Computed values

Experiment gives BP (F-43m) a band gap of 2.1 eV. With PBE+D3(BJ), we obtain for wurtzite BP a calculated energy gap of 0.9 eV. With GGA-PBE, we obtain for NaP2BiSe6 (P21) an avg. NN distance at the Na site (8 neighbors) of 3.304 Å. Calculations on HfGe$_{2}$TiO$_{8}$ (Cmmm) with SevenNet-l3i5 (machine-learned potential) yield a volume of 11 Å^3/atom. Experimentally, NiGe (Pnma) has a volume of 13.40 Å³/atom (diffraction). Calculations on orthorhombic NiGe (Pnma) with GGA-PBEsol yield a volume of 13 Å^3/atom. With LDA, we obtain for a two-dimensional (2D) nanosheet of ZrPI (biaxial in-plane strain ε = +1%) (remark: without LO-TO splitting) a highest phonon wavenumber at q = 0 (without LO–TO splitting) of 321 cm-1. With r²SCAN, we obtain for a sheet of NbSe2 a work function Φ of 5.7 eV. With LDA, we obtain for SnC$_{7}$ (P$\bar{4}$3m) (constrained to the GeC$_{7}$ lattice) a CBM effective mass of 0.46 m_0. With GGA-PBE, we obtain for Sn$_{2}$Ge$_{2}$SeTe$_{3}$ (Cm) ([001] axis strained uniaxially by +1.6%) a unit cell dimension a of 7.643 Å, a lattice parameter b of 4.288 Å, a c-axis lattice parameter of 14.74 Å, a volumetric mass density of 5.932 g/cc, an average nearest-neighbor distance ⟨d$_{NN}$⟩ of 2.874 Å and a smallest first-neighbour distance of tellurium of 2.856 Å. Measurements on Sb (trigonal, R-3m) find a bulk modulus of 42 GPa. With GGA-PBE, we obtain for simple cubic Sb a B$_{0}$ of 56 GPa. With rev-vdW-DF2, we obtain for Hf$_{5}$Pt$_{3}$Si$_{8}$ (Pm) a formation enthalpy of -0.6 eV/atom. Calculations on SrAg$_{4}$PbO$_{4}$ (C2) (-1.5% isotropic strain within the (010) plane) with GGA-PBE yield a volume of 19 Å^3/atom. With LDA (VWN), we obtain for rammelsbergite (NiAs2) (Pnnm) (+0.8% biaxial strain in the (001) plane) an average DOS within approximately ±0.2 eV of the Fermi level of 0.412 states/eV per atom. With PET-MAD-S 1.6 (machine-learned potential), we obtain for YGaAl$_{4}$N$_{6}$ (Cm) a lowest Γ-point phonon frequency excluding acoustic modes (imaginary reported as negative) of 106.3 cm-1. With GGA-PBE, we obtain for KCuZrS$_{3}$ (Cmcm) a maximum first-shell bond length around sulfur of 2.623 Å. Measurements on ZrO2 (phase not stated) find a band gap of 5.7 eV (approximate). With HSE06@PBE, we obtain for ZrO2 (Pca21) a calculated energy gap of 5.9 eV. With LDA, we obtain for Ta$_{2}$WC$_{3}$ (Cmcm) an average DOS within approximately ±0.4 eV of the Fermi level of 0.385 states/eV per atom. Calculations on Ge$_{2}$SiN$_{4}$ (P2$_{1}$/m) (-1.5% isotropic strain within the (001) plane) with GGA-PBE yield a volume of 12 Å^3/atom. With PET-MAD-S 1.6 (machine-learned potential), we obtain for beta-Sn3N4 (P63/m) (+3% uniaxial strain along [0001], other dimensions held) an energy relative to the unstrained structure of 11.39 meV per atom and a stress along the uniaxial loading direction (positive for tension) of 7.166 GPa. Calculations on In3P2Sb (P3m1) (+2% biaxial strain in the (0001) plane, other dimensions held) with PET-OMAD-S (machine-learned potential) yield an energy relative to the unstrained structure of 8.429 meV per atom and a mean in-plane stress σ$_{∥}$ (positive = tensile) of 2.291 GPa. With LDA, we obtain for Sc$_{2}$SeTe$_{2}$ (R$\bar{3}$m) a lowest Γ-point phonon frequency excluding acoustic modes (imaginary reported as negative) of 61.25 cm-1. Experimentally, unstrained MoN (P63mc) has a volume of 10.01 Å³/atom (diffraction). With SevenNet-l3i5 (machine-learned potential), we obtain for NiAs-type MoN (P63/mmc) (-0.5% biaxial strain in the (0001) plane) a volume of 10 Å^3/atom. As measured, NbC (Fm-3m) has a shear modulus of 167 GPa (average shear modulus) and a Young's modulus of 580 GPa. With PET-OMAD-S (machine-learned potential), we obtain for NbC (F$\bar{4}$3m) a Voigt–Reuss–Hill shear modulus of 55.37 GPa, an isotropic Young's modulus in the Voigt–Reuss–Hill (VRH) scheme of 152.5 GPa, a C$_{11}$ of 258.4 GPa, a C$_{12}$ of 180.2 GPa and a C$_{44}$ of 69.91 GPa. Calculations on Na$_{2}$CoNiO$_{4}$ (P$\bar{3}$m1) with SevenNet-0 (machine-learned potential) yield a volume of 11 Å^3/atom. Calculations on SnGeSi$_{2}$O$_{8}$ (Pmmm) ([010] axis strained uniaxially by +1%) with AM05 yield a calculated energy gap of 2.2 eV.